compound	symmetry	case	theory	remark	result	experimental value
GaAlAs2	R-3m	-	PET-MAD-S 1.6 (machine-learned potential)	without LO-TO splitting	highest-frequency Γ mode without LO–TO splitting 246 1/cm	-
Ba3CdN2O	P4/mmm	-	DFT-HSE06	without LO-TO splitting	highest-frequency Γ mode without LO–TO splitting 565 1/cm	-
Mo₃CrZrTa	#160	using the HfZrCrMo₃ cell parameters	DFT-r2SCAN	-	lowest Γ-point phonon frequency excluding acoustic modes (imaginary reported as negative) 123.0 1/cm	-
GaAuYMg	#216	+2% [110] uniaxial strain	DFT-r2SCAN	-	cell volume per atom 20.5 Å^3/atom	-
hexagonal-diamond Ge	-	-	DFT-PBEsol	-	cell volume per atom 22.8 Å^3/atom	Ge (Fd-3m): volume = 22.63 Å³/atom (298 K, diffraction)
TiIn₂ZnO₆	#146	-4.5% [0001] uniaxial strain	vdW-DF-cx	-	E_strain 11.66 meV/atom; stress along the uniaxial loading direction (positive for tension) -6.866 GPa	-
Rh₅Ni	#187	-	PET-OMat-S (machine-learned potential)	-	lowest Γ-point phonon frequency excluding acoustic modes (imaginary reported as negative) 59.18 1/cm	-
TlAsF₆	#148	biaxial ε∥ = -3%, (11-20) plane	DFT-PBEsol	-	E_strain 3.391 meV/atom; average of the two in-plane principal stresses (tension taken as positive) -1.285 GPa	-